According to PBEsol, WNb2Ta2B5 in R-3m has a volume per atom of 11.7 Å³ per atom.
At the PET-MAD-S 1.6 (machine-learned potential) level, AlSb in F-43m (+3% biaxial strain in the (001) plane) shows a volume per atom of 30.4 Å³ per atom. Experiment gives unstrained AlSb (F-43m) a volume of 28.86 Å³/atom (diffraction).
According to PBEsol, Pt4GeSi in C2/m has a volume per atom of 15.9 Å³ per atom.
According to AM05, HfSF2 in P4/mmm has a volume per atom of 20.5 Å³ per atom.
According to rev-vdW-DF2, CuGeO2 in C2/m (at 3 GPa) has a volume per atom of 10.8 Å³ per atom.
According to PBEsol, AgI in Fm-3m has a volume per atom of 26.8 Å³ per atom. When AgI (P6mm) is measured, the volume is 34.45 Å³/atom (diffraction).
At the PBEsol level, FeCa3N3 in P6_3/m (-0.5% biaxial strain in the (0001) plane) shows a volume per atom of 15.3 Å³ per atom.
According to LDA, B1 AgCl has a volume per atom of 19.2 Å³ per atom. Experiment gives it a volume of 21.33 Å³/atom (diffraction).
According to PET-MAD-S 1.6 (machine-learned potential), TiZrHfN3 in Imm2 (-1.5% biaxial strain in the (001) plane) has a volume per atom of 11.0 Å³ per atom.
According to PET-MAD-S 1.6 (machine-learned potential), WTiSi4 in Amm2 (+1% uniaxial strain along [100]) has a volume per atom of 13.8 Å³ per atom.
According to PBEsol+D4, 2H-CuGaO2 in P63/mmc (+2% biaxial strain in the (0001) plane) has a volume per atom of 11.1 Å³ per atom. In experiments on unstrained CuGaO2 (R-3m), the volume is 11.32 Å³/atom (diffraction).
At the PBE level, spinel Ga2CdO4 in Fd-3m shows a volume per atom of 11.9 Å³ per atom.
According to PET-OMat-S (machine-learned potential), CuPd2AuSn2 in P-3m1 (at 5 GPa) has a volume per atom of 16.9 Å³ per atom.
According to PBE, Cs2BrI in P4/mmm (-1% biaxial strain in the (001) plane) has a volume per atom of 45.6 Å³ per atom.
According to PBE, PdNi in Pmmn (spins alternating (110) planes) has a volume per atom of 13.3 Å³ per atom.
At the r2SCAN level, InAlGaP3 in P3m1 shows a volume per atom of 22.1 Å³ per atom.
According to PBE, Zr2ScKO6 in I-42m has a volume per atom of 13.2 Å³ per atom.
According to PBE+D3(BJ), Mo3ZrS8 in Pmm2 (-2.4% biaxial strain in the (010) plane) has a volume per atom of 17.4 Å³ per atom.
According to r2SCAN, BiCuO2 in Immm (-2.25% biaxial strain in the (010) plane) has a volume per atom of 16.0 Å³ per atom.
According to LDA, PbRbIClBr in Pmmm has a volume per atom of 39.5 Å³ per atom.
At the r2SCAN+rVV10 level, ZnO in P4_2/mnm shows a volume per atom of 12.2 Å³ per atom. Experiment gives ZnO (P63mc) a volume of 11.90 Å³/atom (293 K, diffraction).
At the PBE+D3(BJ) level, rocksalt MgTe (+2% uniaxial strain along [111]) shows a volume per atom of 25.6 Å³ per atom. As measured, unstrained MgTe (P63mc) has a volume of 33.00 Å³/atom (diffraction).
At the GFN1-xTB (tight binding) level, anatase TiO2 in I4_1/amd (-2% uniaxial strain along [001]) shows a volume per atom of 10.1 Å³ per atom. Measurements on unstrained TiO2 (I41/amd) find a volume of 11.36 Å³/atom (diffraction).
At the PBE+D3(BJ) level, BiSb3Te6 in Cm (-1% biaxial strain in the (001) plane) shows a volume per atom of 31.1 Å³ per atom.
At the rigid-ion Morse (force field) level, ZnMgGe2O6 in Pmc2_1 shows a volume per atom of 9.3 Å³ per atom.
According to rev-vdW-DF2, Mo2WZrSe2Te6 in Pm (at 2 GPa) has a volume per atom of 24.0 Å³ per atom.
According to PBEsol, MgSn3 in Cmmm has a volume per atom of 25.0 Å³ per atom.
At the MACE-MPA-0 (machine-learned potential) level, Al4P2BiSb in Pmm2 shows a volume per atom of 25.4 Å³ per atom.
At the PBE level, α-cristobalite-like CO2 in P4_12_12 (at 4 GPa) shows a volume per atom of 7.6 Å³ per atom. In the lab, CO2 (Pa-3) at ambient pressure shows a volume of 14.82 Å³/atom (150 K, diffraction).
According to PBE, ZnPt5As in P4/mmm has a volume per atom of 16.1 Å³ per atom.
According to r2SCAN, SnZnHgTe3 in Imm2 has a volume per atom of 36.1 Å³ per atom.
According to GFN1-xTB (tight binding), AlGa5N6 in P3m1 (+1.6% biaxial strain in the (0001) plane) has a volume per atom of 13.2 Å³ per atom.